Simulation summary

compound  space group  case  experiment  functional  remark  result
AlTaO4  P-4m2  -  AlTaO4 (C2/m): volume = 11.73 Å³/atom (diffraction)  r2SCAN  -  V/N 10 A^3/atom
Co₆Ge₄Si₂Zr  P6̄m2, #187  -  -  MACE-MPA-0 (machine-learned potential)  -  formation energy -0.4 eV per atom
Ag₇Cu₃Pd₂Sn₄  Pm, #6  -1.2% strain applied along the [001] axis  -  PBEsol  -  V/N 17 A^3/atom
MnTa₂V  P2/m, #10  under biaxial strain of -2% in the (001) plane  -  PBE  doubtful  strain energy per atom 10.55 meV atom⁻¹
Ge₂Te₅Y₂  P3̄m1, #164  -  -  PET-OMat-S (machine-learned potential)  -  Hill-averaged shear modulus GH 18.97 GPa; Young's modulus (Voigt–Reuss–Hill average) 48.66 GPa; C11 68.47 GPa; C12 26.86 GPa; C13 22.29 GPa; C33 57.89 GPa
MnO₆Sr₂V  P4/mmm, #123  -  -  PBEsol  -  formation energy -2.7 eV per atom
cubic rubidium triiodoplumbate  Pm3̄m, #221  -  -  PBEsol  -  C44 2.90 GPa; polycrystalline Poisson's ratio ν (Hill average) 0.322; longitudinal wave velocity of the polycrystalline aggregate 2.414 km/s; transverse acoustic velocity vT in polycrystalline form 1.237 km/s; θD from elastic constants 112.8 K
Co₅FeMnPt  Pmmm, #47  -  -  r2SCAN  -  electronic density of states near the Fermi level (within about 0.2 eV) 0.585 states/eV per atom; spin polarization near the Fermi level -52.56 %; max. atomic spin moment ms 3.434 μB